First-principles data

- B20 CoGe in P213, Pt substituting for Co, 1 in 16: PBE cell length a 4.670 Å, average distance from the impurity site to the 13 nearest atoms 2.733 Å, atomic volume change ΔΩ/Ω0 2.044 %
- Fe2SrO3 in Cmmm: PBEsol cell length a 3.843 Å, cell parameter along the b axis 11.43 Å, lattice constant c 3.465 Å, ρ 5.396 g/cm3, average distance from each atom to its closest neighbor 2.015 Å, minimum atomic pair distance r_min 1.902 Å
- LuYO3 in P3m1, zirconium on the lutetium site (site 1 of 3), doped with 11.1% zirconium: PBE cell length a 3.638 Å, lattice constant c 17.51 Å, average distance from the impurity site to the 7 nearest atoms 2.301 Å, atomic volume change ΔΩ/Ω0 -0.427 %
- Li2PNO2 in Cmc21: PBEsol cell length a 9.026 Å, cell parameter along the b axis 5.397 Å, lattice constant c 4.706 Å [measured: a = 9.069, b = 5.4, c = 4.686 Å (powder X-ray diffraction, on the paper's own axes)]
- Hf2Pd in I4/mmm: r²SCAN cell length a 3.263 Å, lattice constant c 10.80 Å [measured: a = 3.251, c = 11.061 Å (X-ray powder diffraction)]
- Te, (0001) film, about 14 Å thick: PBEsol cell length a 4.319 Å, cell parameter along the b axis 7.481 Å, average distance from each atom to its closest neighbor 2.854 Å
- SnTaSe2S2 in Pm: PBE+D3(BJ) cell length a 5.807 Å, cell parameter along the b axis 3.585 Å, lattice constant c 6.644 Å, ρ 6.265 g/cm3, average distance from each atom to its closest neighbor 2.532 Å, lattice parameter β (conventional cell) 91.22 degrees
- Ga5PAs4 in R3m, bismuth on the arsenic site (site 1 of 4), doped with 6.25% bismuth: PBEsol cell length a 3.996 Å, lattice constant c 48.87 Å, average distance from the impurity site to the 4 nearest atoms 2.615 Å, atomic volume change ΔΩ/Ω0 1.765 %